| compound | space group | theory | result | measured |
|---|---|---|---|---|
| BaMn2SbAs | No. 107 | r²SCAN | net spin moment 0.00 μB/atom | - |
| Ba2CuIrO6 | No. 139 | r²SCAN | largest atom-resolved magnetic moment 1.11 μ_B; saturation magnetic polarisation J_s 0.00 T; absolute DOS spin polarization at E_F 0.0 %; energy of the lowest non-ferromagnetic order relative to the ferromagnetic state -9 meV per magnetic atom | - |
| ThHfO4 | No. 15 | r²SCAN | calculated minimum direct energy gap 5.24 eV | - |
| In7Si8O16Se7 | No. 174 | r2SCAN+rVV10 | bulk elastic modulus 24 GPa | - |
| BaB2C2 | I4/mcm | r²SCAN | net spin moment 0.00 μB/atom | - |
| CaCo5 | No. 191 | GGA-PBE | E_f 0.09 eV atom⁻¹ | - |
| Cu2FeS2Cl | No. 119 | r²SCAN | net spin moment 0.00 μB/atom | - |
| NaFe2O4 | No. 10 | r2SCAN+U | net spin moment 1.00 μB/atom | - |
| BaSF | No. 12 | HSE | calculated minimum direct energy gap 3.68 eV | band gap 2.7 eV (optical reflectance) |
| Ti5Rh3 | Im-3m | GGA-PBE | volume 15.2 Å^3/atom | - |
| Mn3CoPd2As3 | No. 38 | r²SCAN | mass density 8.01 g/cm^3; cohesive energy per atom 3.85 eV atom⁻¹; Fermi-level density of states 0.31 per eV per atom | - |
| Mg2MnO4 | Imma | r²SCAN | net spin moment 0.00 μB/atom | - |
| CsCrF6 | No. 166 | r2SCAN+U | volume 17.5 Å^3/atom | - |
| LiEuAs | No. 187 | r²SCAN | volume 22.5 Å^3/atom | - |
| LiBiHf2O6 | No. 26 | r²SCAN | E_f -2.90 eV atom⁻¹ | - |
| anti-K2NiF4-type Ca4Sb2O | - | an optimally tuned hybrid with spin-orbit coupling | calculated E_gap 1.68 eV | - |
| SrMnCu2As2 | P4/nmm | r²SCAN | mass density 6.06 g/cm^3; cohesive energy per atom 3.59 eV atom⁻¹; Fermi-level density of states 0.01 per eV per atom | - |
| Cs2ScTlH6 | No. 225 | r²SCAN | volume 19.9 Å^3/atom | - |
| KB(OH)4 | No. 88 | r2SCAN+rVV10 | E_f -1.63 eV atom⁻¹ | - |
| SrPt2Al | Cmcm | GGA-PBE | volume 21.6 Å^3/atom | - |
| AlO2H | No. 58 | GGA-PBE | calculated E_gap 5.89 eV | - |
| LiBaAsP6 | No. 2 | r²SCAN | mass density 3.02 g/cm^3; ΔE vs. competing phases 35 meV per atom; cohesive energy per atom 3.49 eV atom⁻¹ | - |
| NaTi2Cl6 | No. 12 | r2SCAN+U+rVV10 | volume 23.2 Å^3/atom | - |
| NiPd2O4 | No. 12 | PBE+U | largest atom-resolved magnetic moment 1.63 μ_B; saturation magnetic polarisation J_s 0.03 T; absolute DOS spin polarization at E_F 30 % | - |